First-principles data

When Ti6AsPO (Cm, #8) is calculated with MACE-MPA-0 (machine-learned potential), the Voigt–Reuss–Hill shear modulus is 74.32 GPa, the Young's modulus E in the Hill approximation is 192.8 GPa, the ω_max(Γ) of the simulation cell is 381.1 cm-1, the mixing enthalpy with respect to C2/m Ti6As2O and C2/m Ti6P2O is 2.566 meV atom⁻¹, the Poisson's ratio (Voigt–Reuss–Hill average) is 0.297 and the speed of sound (longitudinal, polycrystalline) is 6.930 km s⁻¹.

We ran LDA on ordered PbS0.5Se0.5 (Pm, #6) (remark: doubtful: the cell's symmetry or starting geometry may have kept it from a lower structure) and found that its computed widest gap in the density of states around EF is 0.201 eV and its computed HOMO-LUMO energy gap ΔEHL is 0.201 eV. As measured, PbS0.5Se0.5 (alloy, Fm-3m) has a band gap of 0.33 eV (300 K).